First-principles data

Task: estimate the PBEsol result for Cs2MgSiTe4 (I-42m).
Answer: cell volume per atom 36.4 A^3/atom

Task: estimate the HISS result for RhGaS (Pmn2₁) (ε_[010] = +1%, uniaxial).
Answer: cell volume per atom 16.0 A^3/atom

Q: What does r2SCAN give for Y₂GaP (C2/m)?
A: The cell volume per atom is 24.4 A^3/atom.

Task: estimate the r2SCAN result for Ta₂Ti₃Mn (R3̄m).
Answer: cell volume per atom 16.0 A^3/atom

Task: estimate the r²SCAN+SOC result for HfZr₂Au (P4/mmm).
Answer: cell volume per atom 21.2 A^3/atom

Task: estimate the r²SCAN+rVV10 result for CoCu₇ (Fmmm).
Answer: cell volume per atom 11.3 A^3/atom

Task: estimate the r2SCAN result for Ca₂Cu₂AsSb (P6̄m2) ((101̄0) biaxial strain, ε = -2.4%).
Answer: cell volume per atom 20.9 A^3/atom

Task: estimate the PBEsol result for Ag₂PbI₄ (C2/m).
Answer: cell volume per atom 36.8 A^3/atom

Task: estimate the PBEsol result for Hg3NBr3 (Pm).
Answer: cell volume per atom 26.4 A^3/atom

Task: estimate the AM05 result for B20 nickel monosilicide ((001) biaxial strain, ε = -3%).
Answer: cell volume per atom 10.9 A^3/atom
Experimentally, unstrained NiSi (Pnma) has a volume of 12.09 Å³/atom (diffraction).

Task: estimate the r²SCAN+D3(BJ)-ATM result for Na6OTe2 (Fm-3m).
Answer: cell volume per atom 24.0 A^3/atom

Task: estimate the HSE06 result for chalcopyrite lithium indium sulfide (I4̄2d).
Answer: cell volume per atom 22.8 A^3/atom
In experiments on LiInS2 (Pna21), the volume is 22.43 Å³/atom (diffraction).